Computed values

Within r2SCAN, a (40-1) slab of N3Sc4Si [No. 12] is found to have a surface energy of 1.23 J/m2.
Within r2SCAN+U, MoO7P2 [No. 5] is found to have a volume of 12.1 Å³/atom. In the lab, MoO7P2 (Pa-3) shows a volume of 12.53 Å³/atom (diffraction).